BaSn2VCl8 (space group P-1) was studied in r²SCAN+U+rVV10, where its m*<sub>h</sub> (13° off [110]) equals 43 m_0. Within r2SCAN, LaYMo2Si2C (space group Cm) is found to have a plasma frequency of 1.79 eV, a root-mean-square Fermi velocity of 3.27 ×10⁵ m/s, a ρ<sub>0</sub> × λ of 58.6 ×10⁻¹⁶ Ω m², a minimum plasma frequency of 1.41 eV, a largest principal plasma frequency of 2.09 eV and a ρλ product along the best axis of 43.4 ×10⁻¹⁶ Ω m². Within r2SCAN, La<sub>2</sub>Zn<sub>3</sub>Ge (space group Fmmm, no. 69) is found to have a mean La Bader volume of 23.8 Å3, a mean Zn Bader volume of 21.1 Å3 and a mean Ge Bader volume of 27.4 Å3. Within r2SCAN, Pd2ZnSi2 (space group C2/m) is found to have a plasma frequency of 5.54 eV, a root-mean-square Fermi velocity of 8.08 ×10⁵ m/s, a ρ<sub>0</sub> × λ of 13.3 ×10⁻¹⁶ Ω m², a minimum plasma frequency of 4.92 eV, a largest principal plasma frequency of 6.53 eV and a ρλ product along the best axis of 9.46 ×10⁻¹⁶ Ω m². Within r2SCAN, ScHfSi<sub>2</sub> (space group Amm2, no. 38) is found to have a wavelength at the reflectance minimum of 540 nm and a reflectance at the dip minimum of 44 %. Within r²SCAN+U, RbK2GdCr2O8 (space group #5) is found to have a principal component of the electric field gradient at the rubidium site of -3.01 ×10²¹ V/m², an electric field gradient asymmetry η at the rubidium nucleus of 0.05, a magnitude of e²qQ/h at the Rb site of 9.70 MHz, a max. NQR freq. (Rb) of 4.85 MHz, a principal component of the electric field gradient at the potassium site of 0.43 ×10²¹ V/m² and an electric field gradient asymmetry η at the potassium nucleus of 0.90. Within GW (G₀W₀@r²SCAN), cubic BaZrO3 (space group Pm-3m) is found to have a calculated E<sub>g</sub> (direct) of 5.47 eV, a spectral weight of the quasiparticle peak at the VBM of 0.76, a QP renormalization factor Z<sub>CBM</sub> of 0.82, a calculated E<sub>g</sub>^SOC of 5.13 eV and a calculated lowest direct energy gap with spin–orbit effects of 5.41 eV. In the lab, BaZrO3 (Pm-3m) shows a smallest direct gap of 4.89 eV (cubic perovskite, UV-visible transmittance) and a band gap of 5.1 eV (powder, UV-vis diffuse reflectance). Within r2SCAN, ordered Mg<sub>0.2</sub>Zn<sub>0.8</sub>Ag (space group P4/mmm, no. 123) is found to have an Ag 4d projected DOS at the Fermi level (states/eV per Ag atom) of 0.032 and a Zn 3d projected DOS at the Fermi level (states/eV per Zn atom) of 0.004. Within r²SCAN with spin–orbit coupling, C<sub>24</sub>H<sub>42</sub>As<sub>2</sub>Br<sub>2</sub>Pd (space group P-1, no. 2) is found to have a bandgap (r2SCAN, SOC included) of 2.22 eV. Li<sub>3</sub>Tl<sub>3</sub>MgCl<sub>8</sub> (space group R-3m, no. 166) was studied in r²SCAN+rVV10, where its formation energy per atom equals -1.74 eV/atom. V2Ni9Pd (space group P4/mmm) was studied in r2SCAN, where its formation energy per atom equals -0.12 eV/atom. Within r2SCAN, Bi<sub>2</sub>ZnSnO<sub>6</sub> (space group P2<sub>1</sub>/c, no. 14) is found to have an average volume per atom of 12.8 A^3/atom.